C12H14AgF6N6P (C2/c, #15) by r2SCAN+rVV10 -> magnetization M 0.00 μB/atom
Ti4CoAu (P4/mmm, #123) by r2SCAN meta-GGA -> magnetization M 0.08 μB/atom
CsRu2O8 (R-3m, #166) by r2SCAN meta-GGA -> magnetization M 0.09 μB/atom
V4Mn3Co (Pmmm, #47) by r2SCAN meta-GGA -> magnetization M 0.20 μB/atom
La2CoInGa (P4/mmm, #123) by r2SCAN meta-GGA -> magnetization M 0.00 μB/atom
FeNb2Se4 (C2/m) by r2SCAN meta-GGA -> magnetization M 0.00 μB/atom
delafossite CuFeO2 (R-3m) by r2SCAN+U -> magnetization M 0.00 μB/atom [expt.: saturation moment per atom = 1.25 μB (delafossite, rhombohedral, powder, in a saturating field, 8 K, pulsed-field magnetization)]
Cs3Y2PaS6 (C2/m, #12) by r2SCAN+rVV10 -> magnetization M 0.00 μB/atom
Y3ScSn2 (Ibam, #72) by r2SCAN meta-GGA -> magnetization M 0.02 μB/atom
RbMnScF6 (P312, #149) by r2SCAN+U -> magnetization M 0.56 μB/atom
Ba2MnSe3 (Cmcm, #63) by r2SCAN+rVV10 -> magnetization M 0.00 μB/atom
CaMn2Al10 (Cmcm, #63) by r2SCAN meta-GGA -> magnetization M 0.00 μB/atom
V2Ru3Si2 (R3m) by r2SCAN meta-GGA -> magnetization M 0.00 μB/atom
Ra2CeUO6 (Fm-3m, #225) by r2SCAN+U -> magnetization M 0.00 μB/atom
Nb6MnSn (Pm-3, #200) by r2SCAN meta-GGA -> magnetization M 0.14 μB/atom
ordered Zr0.5Ti1.5Co (Cmcm, #63) by r2SCAN meta-GGA -> magnetization M 0.01 μB/atom